DFT results

1. SrIn2P2 [P63/mmc]: DFT-r2SCAN ρ 4.77 g/cm³, energy relative to competing phases -72 meV atom⁻¹, atomisation energy per atom 3.46 eV atom⁻¹
2. W2Mn3Si(11-21) surface [P63/mmc]: DFT-r2SCAN surface energy σ 2.59 J m-2
3. Sc6SbSe5 [C2/m]: r²SCAN+rVV10 bulk modulus B 86 GPa
4. VFeSb [F-43m]: DFT-r2SCAN ρ 7.56 g/cm³, energy relative to competing phases 66 meV atom⁻¹, atomisation energy per atom 4.09 eV atom⁻¹, N(E_F) 0.22 per eV per atom
5. rock-salt magnesium telluride: r²SCAN+rVV10 shear modulus G 35 GPa, E-modulus 86 GPa
6. brownmillerite Sr2In2O5 [Ima2]: DFT-r2SCAN r2SCAN-calculated ε_inf 3.86
7. Sr2CuGaO3S [P4/nmm]: derived from r²SCAN and from the RPA on formation and cohesion (on r²SCAN's orbitals) RPA correction to the DFT formation energy -0.05 eV atom⁻¹
8. TeSe(10-10) surface [P3121]: r²SCAN+rVV10 surface energy σ 0.22 J m-2
9. LiBa2Fe2N3 [C2/c]: DFT-r2SCAN bulk modulus B 69 GPa
10. weberite-type Na2Te2O7: DFT-r2SCAN shear modulus G 81 GPa, E-modulus 196 GPa
11. TiSn9O20 [C2/m]: DFT-r2SCAN volume per atom 11.9 Å³/atom
12. Ca5B4SeO14 [P4/mnc]: DFT-r2SCAN formation enthalpy -2.67 eV atom⁻¹
13. Ni2Ga [P63/mmc], (21-31) surface, no spin: DFT-r2SCAN vacuum work function 4.72 eV
14. Li5SbO5 [C2/m]: DFT-r2SCAN ρ 3.69 g/cm³, energy relative to competing phases -17 meV atom⁻¹, atomisation energy per atom 4.28 eV atom⁻¹
15. HfHg [P4/nmm]: optB86b-vdW ρ 14.82 g/cm³, energy relative to competing phases 23 meV atom⁻¹, N(E_F) 0.79 per eV per atom
16. LaAc3 [P63/mmc]: DFT-r2SCAN (remark: the magnetic order is undecided) largest site-resolved magnetic moment 0.32 Bohr magnetons, magnetization 0.09 T, spin polarization ratio at the Fermi energy (absolute value) 9 %, energy gain of the FM state over the most stable alternative spin configuration 2 meV per magnetic atom
17. Y3Au(111) surface [Pnma]: DFT-r2SCAN vacuum work function 2.96 eV
18. sodium thioarsenate (Na3AsS4) [I-43m], (100) surface plane: DFT-r2SCAN E_vac − E_VBM 6.26 eV
19. Ag2CdGeS4(010) surface [Pmn21]: r²SCAN+rVV10 surface energy σ 0.33 J m-2
20. CdGaAlSe4 [I-4]: AFQMC on cohesion (with the RPA's size correction) atomisation energy per atom calculated with AFQMC 3.455 eV atom⁻¹, relative correlation contribution to the cohesive energy 40 %
21. LaIr2Si2 [I4/mmm]: ab initio molecular dynamics (r²SCAN, at a learned potential's melting point) (remark: with its light atoms made heavier) AIMD mean atomic diffusivity in the liquid at the calculated T_m 1.8 10⁻⁵ cm²/s
22. Y3NiAlSe7 [P63]: r²SCAN+DMFT at 600 K magnetic-ion contribution to the states at the poorer edge of that gap 20 %
23. ZnBeSi2N4 [I-4]: DFT-HSE06 calculated energy band gap 4.79 eV
24. CuCd2InSe4 [Cm]: DFT-r2SCAN calculated energy band gap 0.00 eV [lab value: CuCd2InSe4 (alloy, F-43m): band gap = 1.05 eV]
25. zinc tantalate (ZnTa2O6) [Imm2]: DFT-r2SCAN ρ 8.01 g/cm³, energy relative to competing phases 47 meV atom⁻¹, atomisation energy per atom 6.57 eV atom⁻¹
26. Ti2NbC3 [Pnma]: PBEsol+DMFT at 600 K with a fixed double counting, paramagnetic calculated paramagnetic-phase band gap from dynamical mean-field theory 0.0 eV, effective mass enhancement from dynamical mean-field theory 1.07, γ per formula unit (DMFT) 3.8 mJ/(mol K²), instantaneous on-site magnetic moment m_inst (DMFT) 1.639 Bohr magnetons, long-lived local magnetic moment (DMFT) 0.07 Bohr magnetons
27. Mn5B3 [I4/mcm]: DFT-r2SCAN critical strain at the ideal tensile strength 20 %, ideal tensile strength in the [001] direction 29.69 GPa
28. rhombohedral lanthanum orthoferrite(10-14) surface [R-3c]: DFT-r2SCAN E_vac − E_VBM 5.25 eV
29. RbSbTe2 [R-3m]: r²SCAN+rVV10 bulk modulus B 30 GPa
30. slaked lime-II: r²SCAN+rVV10 ρ 2.65 g/cm³, energy relative to competing phases 11 meV atom⁻¹, atomisation energy per atom 4.56 eV atom⁻¹ [lab value: Ca(OH)2 (P-3m1): density = 2.3 g/cm³ (298 K), cohesive energy = 2097.9 kJ/mol (298 K, enthalpy of atomisation at 298.15 K)]
31. Zr3Cr2Ga6 [Pmmn], j: 0.35, double counting: fixed, bands: pbesol, kelvin: 600: PBEsol+DMFT at 600 K with J = 0.35 eV and a fixed double counting, paramagnetic calculated paramagnetic-phase band gap from dynamical mean-field theory 0.0 eV, effective mass enhancement from dynamical mean-field theory 1.24, γ per formula unit (DMFT) 16.9 mJ/(mol K²), largest long-lived local moment along one axis in paramagnetic DMFT 0.34 Bohr magnetons, largest DMFT instantaneous local moment m_inst along the spin quantisation axis 1.85 Bohr magnetons
32. Sc5O7 [C2/m]: DFT-r2SCAN formation enthalpy -3.69 eV atom⁻¹